Calculated properties

| Crystal | Space group | System | Theory | Volume [Å³/atom] | measured |
|---|---|---|---|---|---|
| tetragonal BaLaScO4 (barium lanthanum scandium oxide) | No. 129 | - | GGA-PBE | 16.1 | - |
| hexagonal intermetallic LuAgSn | No. 189 | - | GGA-PBE | 23.0 | - |
| tetragonal Sr4Fe2Te4I5 | No. 87 | - | r2SCAN+rVV10 | 35.1 | - |
| orthorhombic V2BO4 | No. 44 | spin-restricted | GGA-PBE | 8.2 | - |
| TiNb4Si3 | I4/mcm | - | r²SCAN | 15.8 | - |
| tetragonal CsRuO4 (cesium ruthenium oxide) | No. 88 | - | GGA-PBE | 22.6 | - |
| monoclinic Ba2TiO4 (barium titanium oxide) | No. 14 | - | r²SCAN | 17.8 | volume 17.61 Å³/atom (diffraction) |
| orthorhombic NbMnP (niobium manganese phosphide) | No. 62 | - | r²SCAN | 13.5 | - |
| RbAlGe2O6 | P1 | - | r2SCAN+rVV10 | 16.1 | - |
| tetragonal Rb4K2Kr3Te3 | No. 139 | - | r²SCAN | 40.3 | - |
| tetragonal Pd5CdSb (palladium cadmium antimonide) | No. 123 | - | r²SCAN | 17.2 | - |
| CaIr4Ga4 | P4/mmm | - | r²SCAN | 16.1 | - |